Computed values

We ran r2SCAN+rVV10 on an As3Cd3GeHg3S12Tl(11-20) slab [R3, rhombohedral] (remark: may be polar) and found that its surface energy is 0.54 J/m².
We ran r2SCAN+rVV10 on N3O10RbTi [P2_1, monoclinic] and found that its volume is 13.7 Å³ per atom.
We ran r2SCAN on Mo3N4Ti [Amm2, orthorhombic] and found that its formation energy is -0.84 eV per atom.
We ran r2SCAN on Cs4SnO4 [P-43n] and found that its formation energy is -1.59 eV per atom.
We ran r2SCAN+rVV10 on Ge3LiN4 [Imm2, orthorhombic] and found that its formation energy is -0.29 eV per atom.
We ran HSE06 on magnesium cyanamide [R-3m, rhombohedral] and found that its theoretical band gap is 5.08 eV.
When O4SbTa [P2_1/c, monoclinic] is calculated with HSE06, the theoretical least direct gap is 4.41 eV, the theoretical band gap with spin-orbit coupling is 4.23 eV, the density is 7.02 g/cm³ and the energy above competing phases is 38 meV/atom. Measurements on O4SbTa (phase not stated) find a band gap of 3.7 eV (powder). Measurements on O4SbTa (stibiotantalite, Pna21) find a density of 7.46 g/cm³. Measurements on O4SbTa (Pna21) find a band gap of 3.7 eV (powder, diffuse reflectance).
When CdZnGe2O6 [R3] (temperature: 300, bands: hse06, carriers: electrons, doping: 19) is calculated with derived from HSE06 and from r2SCAN's bands fitted to HSE06's (with spin-orbit coupling), the theoretical band gap with spin-orbit coupling is 3.19 eV.
When 2H-VTe2 [P63/mmc] is calculated with r2SCAN+D4, the largest atomic moment is 1.23 μB, the magnetisation is 0.00 T and the lead of parallel spins over the best other order is -4 meV per magnetic atom.
We ran r2SCAN on Al2C2GaN3Si2 [Imm2, orthorhombic] and found that its net magnetic moment is 0.00 μB per atom.
When c-boron arsenide (carriers: electrons) is calculated with PBEsol, with HSE06's band energies, the valley factor of the electrons is 8.0.
We ran strained cells' stresses (r2SCAN+rVV10) on CaSc2Se4 [P2/m, monoclinic] and found that its longitudinal modulus, as AMSET was given it is 99 GPa.
We ran r2SCAN on Ba2ClF7Zn2 [P2_1/m, monoclinic] and found that its volume is 15.8 Å³ per atom. In the lab, Ba2ClF7Zn2 (P21/m) shows a volume of 15.92 Å³/atom (diffraction).
When the (10-11) surface of BaPr2Se3 [P-3m1] is calculated with r2SCAN+rVV10, the surface energy is 0.83 J/m².
We ran r2SCAN+rVV10 on a B4WY(131) slab [Cmmm, orthorhombic] and found that its surface energy is 2.74 J/m².
When ZrSiO4 [I41/amd] (temperature: 300) is calculated with r2SCAN, the lattice thermal conductivity in its best direction at 300 K by the Boltzmann equation in r2SCAN is 23.76 W/(m K), the mean lattice thermal conductivity with one isotope of each element at 300 K by the Boltzmann equation in r2SCAN is 21.50 W/(m K), the share of the heat-carrying phonons' scattering that is by four-phonon collisions at 300 K by the Boltzmann equation in r2SCAN is 3.4 %, the free path beyond which half of the heat is carried at 300 K by the Boltzmann equation in r2SCAN is 52.8 nm, the lattice thermal conductivity along a at 300 K by the Boltzmann equation in r2SCAN is 19.75 W/(m K) and the lattice thermal conductivity along b at 300 K by the Boltzmann equation in r2SCAN is 19.75 W/(m K). When ZrSiO4 (I41/amd) is measured, the thermal conductivity is 0.0401 W/(cm K) (zircon, single crystal, in the basal plane, 318.7 K, natural crystal with some impurity).
We ran r2SCAN on an ordered PtHg0.2Zn0.8(120) slab [P4/m, tetragonal] and found that its work function is 4.63 eV.
When a B13Sc5Ta2(111) slab [Cmcm, orthorhombic] is calculated with r2SCAN, the surface energy is 2.78 J/m².
We ran G₀W₀@r2SCAN, with spin-orbit coupling where it matters, at 300 K on InPSSi [P6_3mc, hexagonal] (start: r²SCAN, carriers: electrons) and found that its density-of-states mass of the electrons by G0W0 is 2.65 mₑ.
We ran r2SCAN on Al2Fe2NiTe3 [P-3m1, trigonal] and found that its formation energy is -0.28 eV per atom.
We ran PBEsol on ScGaO3 [Pna21] and found that its bulk modulus is 170 GPa.
When HfTi2TaN4 [P63/mmc] is calculated with r2SCAN (remark: the magnetic order is undecided), the largest atomic moment is 0.15 μB, the magnetisation is 0.00 T, the size of the spin polarisation at Fermi level is 0.00 % and the lead of parallel spins over the best other order is 0.0 meV per magnetic atom.
We ran r2SCAN on Mg3As2 [Fdd2] and found that its electronic permittivity by r2SCAN is 7.98.
When Se2Te [R-3m, rhombohedral] is calculated with r2SCAN+rVV10, the density is 5.64 g/cm³ and the cohesive energy is 2.63 eV/atom.